Computed values

PbSiC2 (P3m1), -2% biaxial strain in the (0001) plane by GGA-PBEsol → average volume per atom 13.5 A^3/atom
graphite (C) (P6_3/mmc), (0001) biaxial strain, ε = +1% by GFN1-xTB (tight binding) (remark: doubtful: differences from other cells or methods may come from unequal k-meshes, smearings or other settings; without LO-TO splitting) → top zone-centre optical mode 1362 1/cm [lab value: unstrained C (hexagonal graphite, P63/mmc): highest zone-centre phonon = 1588 cm⁻¹ (infrared spectroscopy)]